B2 VRu by DFT-LDA => N(E) within ~0.4 eV of EF 1.672 states/eV per atom
Ti-Ru-Ni-Al compound TiRu₂Ni₂Al₃ (Amm2), Co substituting for Ru, 12.5% Co by optB86b-vdW => N(E) within ~0.4 eV of EF 0.485 states/eV per atom
TiAgAl3 (R3m), neutral Al vacancy (next to 3 Ag and 9 Al), 35-atom cell by DFT (PBEsol) => N(E) within ~0.4 eV of EF 0.616 states/eV per atom
D03 Fe₃Ge by WC => N(E) within ~0.4 eV of EF 0.910 states/eV per atom, spin polarization near EF -10.61 %, highest spin magnetic moment among all atomic sites 2.486 μ_B; vs measured: Fe3Ge (Pm-3m): ordered moment = 2.2 μB (for Fe, by magnetisation measurements)
Ta-Pt compound TaPt (Pmma) by DFT (PBEsol) => N(E) within ~0.4 eV of EF 0.744 states/eV per atom
Sc2Rh5B2Ge (P4/mbm), As substituting for Ge, 1 in 4 by DFT (r2SCAN) => N(E) within ~0.4 eV of EF 0.255 states/eV per atom
Sc-Ni-Ga compound Sc₆NiGa₂ (P6̄2m), neutral Ga-on-Sc antisite (13-fold site), 27-atom cell by DFT (r2SCAN) => N(E) within ~0.4 eV of EF 0.755 states/eV per atom, spin polarization near EF 31.09 %, highest spin magnetic moment among all atomic sites 0.404 μ_B
Ba-Sr-In-Ga compound Ba₂Sr₃InGa₅ (P6̄m2) by HISS => N(E) within ~0.4 eV of EF 0.478 states/eV per atom
RhIn5 (I4/mcm), neutral Rh interstitial, 24-atom cell by DFT (PBEsol) => N(E) within ~0.4 eV of EF 0.363 states/eV per atom
MgZrPd (P31m), neutral Mg vacancy, 27-atom cell by hybrid DFT (HSE06) => N(E) within ~0.4 eV of EF 0.593 states/eV per atom
calcium silver zinc silicide (CaAgZnSi₂) (I4̄m2), Mg substituting for Ag, 1 in 5 by DFT (r2SCAN) => N(E) within ~0.4 eV of EF 0.174 states/eV per atom
WC-type ZrSe (P6̄m2), neutral interstitial H, 54-atom cell by DFT (r2SCAN) => N(E) within ~0.4 eV of EF 0.193 states/eV per atom